Simulation summary

We ran r2SCAN on Heusler Fe2MnSi and found that its shear elastic modulus is 138 GPa and its E-modulus is 344 GPa.
We ran r2SCAN on TaNb (Cmmm, no. 65) and found that its magnetic moment per atom is 0.00 μB per atom.
When Ni2TiTe3 (P21/m) is calculated with r²SCAN+rVV10, the ρ_calc is 6.72 g/cm3, the formation energy with respect to competing phases is 3 meV atom⁻¹, the cohesive energy is 4.22 eV per atom and the DOS(EF) is 0.65 per eV per atom.
When Au7CdAl2 (P2_1, no. 4) is calculated with r2SCAN, the shear elastic modulus is 26 GPa and the E-modulus is 72 GPa.
When CuMg2BS4 (I-4) is calculated with r2SCAN, the magnetic moment per atom is 0.00 μB per atom.
When the (10-11) surface of CeIr3B2 (P6/mmm, no. 191) is calculated with r2SCAN, the electron work function is 3.78 eV.
We ran RPBE on the (116) surface of CePt2In6Sn (I4/mmm, no. 139) and found that its electron work function is 3.88 eV.
We ran r2SCAN on Hf5Sn2C3 (R-3m, no. 166) and found that its ΔHf is -0.91 eV per atom.
We ran r2SCAN on the (201) surface of BaAg2Te2 (Pnma, no. 62) (remark: perhaps lowered by a distortion) and found that its γ_surf is 0.44 J/m².
We ran r²SCAN+rVV10 on Sc3Te2S2 (R-3m, no. 166) and found that its ρ_calc is 4.64 g/cm3, its formation energy with respect to competing phases is 118 meV atom⁻¹, its cohesive energy is 5.15 eV per atom and its DOS(EF) is 0.26 per eV per atom.
We ran r2SCAN on interstitial B in Sr2Fe2OSe2F2 (I4/mmm) and found that its B binding energy (one added atom) is -2.24 eV, its relaxation volume Ω_rel of an interstitial boron atom is 21.2 Å³ and its net cell magnetic moment change ΔM for one added B atom is 3 Bohr magnetons.
When Ho5CuS4 (C2/m) is calculated with r2SCAN, the ΔHf is -1.87 eV per atom.
We ran r²SCAN+rVV10 on zirconium triselenide (P2_1/m, no. 11) and found that its bulk modulus is 38 GPa.
We ran r2SCAN on Er2V2O7 (Fd-3m, no. 227) (remark: 4f moments left out) and found that its maximum local magnetic moment is 0.83 Bohr magnetons, its magnetization is 0.19 T, its magnitude of the spin polarization at the Fermi level is 100 % and its FM stabilisation energy against the most favourable competing order is 10 meV per magnetic atom.
When BiInTe (Pnma, no. 62) is calculated with r²SCAN+rVV10, the ΔHf is -0.30 eV per atom.
When Al4Sb3N (P-43m, no. 215) is calculated with r2SCAN, the lowest antisite pair formation energy is 1.55 eV.
When the V_Al× defect in Hf2AlN MAX phase (P6_3/mmc, no. 194) (under aluminum-rich conditions) is calculated with r2SCAN, the E_form is 3.41 eV.
We ran r²SCAN+D4 on LiSb2Te4 (R-3m) and found that its magnetic moment per atom is 0.00 μB per atom.
We ran optB86b-vdW on DyClF2 (P2_1/m, no. 11) and found that its ΔHf is -3.73 eV per atom.
In experiments on MgTe (P63mc), the volume is 32.42 Å³/atom (diffraction). When zincblende magnesium telluride is calculated with HSE06, the volume is 33.8 Å^3/atom.
We ran G0W0 from r²SCAN on NaSmF4 (P1, no. 1) (remark: 4f levels left out) and found that its minimum direct gap from r²SCAN-based G₀W₀ is 11.83 eV and its direct QP gap minus fundamental QP gap (G_0W_0 from r2SCAN) is 0.04 eV.
When Ag2HgSnTe2S2 (P1, no. 1) is calculated with r²SCAN+rVV10, the shear elastic modulus is 12 GPa and the E-modulus is 34 GPa.
When SiC (6H, P63mc) is measured, the band gap is 2.9 eV. We ran r2SCAN on 14H-SiC (P3m1) and found that its theoretical band gap Eg is 2.17 eV.
When CoO2H (P63/mmc) is measured, the volume is 7.77 Å³/atom (diffraction). When beta-cobalt oxide hydroxide is calculated with r2SCAN, the volume is 7.6 Å^3/atom.